DFT results

Hg$_{2}$SnMg$_{2}$S$_{5}$ [R3m], at 12 GPa / revTPSS / density of states within about 0.2 eV of the Fermi level: 0.139 states/eV per atom
Bi$_{3}$Mg$_{4}$SbO$_{14}$ [C2/m] / DFT-r2SCAN / calculated band gap: 0.0 eV
Ni$_{3}$Ca$_{2}$ [P$\bar{3}$m1] / SevenNet-l3i5 (machine-learned potential) (remark: without LO-TO splitting) / highest zone-center phonon: 262 cm-1
MoWTaS$_{6}$ [Cm], -1% biaxial strain in the (001) plane / DFT (LDA) / density of states within about 0.2 eV of the Fermi level: 0.310 states/eV per atom
hexagonal ZnTe [P6$_{3}$mc], +3% biaxial strain in the (11-20) plane / PBEsol+D3 / electron effective mass: 0.08 m_e [measured: unstrained ZnTe (F-43m): electron mass = 0.13 m_e]
ZnPbIn$_{2}$Cl$_{6}$ [R$\bar{3}$] / MACE-MPA-0 (machine-learned potential) / lowest optical phonon at the zone centre (negative if imaginary): 36.69 cm⁻¹
Al$_{3}$Ti$_{4}$ [P6/mmm], +1% uniaxial strain along [11-20] / DFT-HSE06 / density of states within about 0.2 eV of the Fermi level: 0.395 states/eV per atom / energy relative to the unstrained cell: 1.294 meV/atom / uniaxial stress, positive in tension: 2.506 GPa
SrPdS [I41md] / DFT-r2SCAN / electron effective mass: 0.14 m_e
Cd$_{3}$Pt [I4/mmm] / PET-OMat-S (machine-learned potential) / shear modulus (Hill average): 22.76 GPa / Young's modulus (Hill average): 62.96 GPa / elastic constant C11: 105.6 GPa / elastic constant C12: 93.50 GPa / elastic constant C13: 71.29 GPa / elastic constant C33: 123.1 GPa
Ti2MoPt [P4/mmm] / revTPSS / volume: 15 Å³/atom
PdSe2 [Pa-3] / DFT-PBEsol / volume: 19 Å³/atom [measured: PdSe2 (Pbca): volume = 21.20 Å³/atom (diffraction)]
GaInRb$_{2}$As$_{2}$O [Cm], at 1 GPa / DFT-r2SCAN / calculated band gap: 1.4 eV
C$_{3}$H$_{3}$N$_{7}$S$_{3}$ [P$\bar{1}$] / HSE06+D3(BJ) / calculated smallest direct gap: 1.735 eV
NiV$_{3}$N [Pm$\bar{3}$m], on the lattice of V3PtN / DFT-r2SCAN / magnetic moment: 0.6 μB/atom
SiSn [P-4m2] / DFT-r2SCAN / density of states within about 0.2 eV of the Fermi level: 0.030 states/eV per atom / shear modulus (Hill average): 39.58 GPa / Young's modulus (Hill average): 98.19 GPa / elastic constant C11: 120.7 GPa / elastic constant C12: 24.48 GPa / elastic constant C13: 42.82 GPa
Sr4ZnO5 [I4], on the lattice of Ca4ZnO5 / AM05 / calculated band gap: 3.2 eV
Al$_{2}$InAs$_{2}$Sb [Cm] / DFT-HSE06 / calculated smallest direct gap: 1.516 eV / hole mass (harmonic mean over directions): 0.191 m_e
PbAlTi$_{6}$ [P$\bar{6}$m2] / DFT-r2SCAN / formation energy: -0.2 eV/atom
HfFeNi6 [P4/mmm] / LDA (VWN) / magnetic moment: 0.6 μB/atom
C40 TiSi$_{2}$ [P6$_{2}$22] / DFT (LDA) / calculated band gap: 0.0 eV [measured: TiSi2 (face-centred orthorhombic, Fddd): band gap = 0 eV (a metal, no gap)]
Ga5RuU [No. 123] / PET-OMat-S (machine-learned potential) (remark: not the ground state; without LO-TO splitting) / highest zone-center phonon: 251 cm-1
Zn$_{6}$MgSe$_{5}$Te$_{2}$ [R3m], +1.6% biaxial strain in the (0001) plane / DFT-r2SCAN / strain normal to the (0001) plane: -1.000 %
Bi$_{2}$ZrSb [Cmc2$_{1}$] / BEEF-vdW / calculated band gap: 0.0 eV
Li$_{4}$HF$_{3}$ [Pm$\bar{3}$m], -1.5% uniaxial strain along [111] / DFT (LDA) (remark: doubtful) / electron effective mass: 1.33 m_e
3R-Lu$_{2}$CCl$_{2}$, +2% uniaxial strain along [1-100] / rev-vdW-DF2 / calculated smallest direct gap: 0.957 eV
LuKTe$_{2}$ [P6$_{3}$/mmc] / DFT-HSE06 / volume: 35 Å³/atom
Cu$_{5}$Rh [R32] / DFT-PBEsol / calculated band gap: 0.0 eV
RuRb$_{2}$F$_{6}$ [P$\bar{3}$m1], on the lattice of Cs2RuF6 / CHGNet 0.3.0 (machine-learned potential) / elastic constant C11: 11.29 GPa / elastic constant C12: 2.90 GPa / elastic constant C13: -3.51 GPa / elastic constant C33: 0.40 GPa / elastic constant C44: 1.17 GPa
Ga$_{2}$Se$_{3}$ [P6$_{1}$], +1% biaxial strain in the (10-10) plane, other dimensions held / DFT-HSE06 / calculated smallest direct gap: 1.907 eV / energy relative to the unstrained cell: 1.204 meV/atom / mean in-plane stress, positive in tension: 0.824 GPa [measured: unstrained Ga2Se3 (α, sphalerite, F-43m): smallest direct gap = 2.1 eV]
Al$_{2}$Cu$_{5}$ [I4/mmm], at 2.5 GPa / DFT (LDA) / density of states within about 0.2 eV of the Fermi level: 0.258 states/eV per atom
TiW$_{6}$Ta [P4/mmm] / PET-OMat-S (machine-learned potential) (remark: without LO-TO splitting) / highest zone-center phonon: 290 cm-1
Ca3MgW4O16 [C2] / DFT (LDA) / calculated smallest direct gap: 3.329 eV